Computed values

Experiment gives Mn2Sb (P4/nmm) a volume of 18.17 Å³/atom (diffraction). Within PET-OMat-S (machine-learned potential), tetragonal dimanganese antimonide (P4/nmm) (remark: not the ground state) is found to have a mean atomic volume of 17 A^3/atom.
Within DFT-r2SCAN, trigonal ordered Si₀.₅Ge₀.₅ (P3̄m1) is found to have a mean atomic volume of 21 A^3/atom.
Within B3LYP, rhombohedral zinc silicon nitride (R3m) is found to have a calculated lowest direct bandgap of 2.581 eV.
triclinic PbSnS₂ (P1̄) was studied in rev-vdW-DF2, where its mean atomic volume equals 25 A^3/atom.
tetragonal Pb₂RuNbO₆ (P4/mmm) was studied in DFT-r2SCAN, where its net magnetic moment μ equals 0.1 μ_B/atom.
tetragonal CoRuAl₂ (P4/mmm) (+3% strain applied along the [001] axis) was studied in WC, where its electronic density of states near the Fermi level (within about 0.2 eV) equals 0.525 states/eV per atom and its mean carrier speed at the Fermi energy equals 4.136 10⁵ m/s.
tetragonal Ti₂CoCu (P4/mmm) (-2% strain applied along the [100] axis) was studied in DFT-r2SCAN, where its mean atomic volume equals 13 A^3/atom.
Within DFT-PBE, Heusler AuCuZn₂ (Fm3̄m) (+1% strain applied along the [111] axis) is found to have an electronic density of states near the Fermi level (within about 0.2 eV) of 0.246 states/eV per atom and a mean carrier speed at the Fermi energy of 13.57 10⁵ m/s.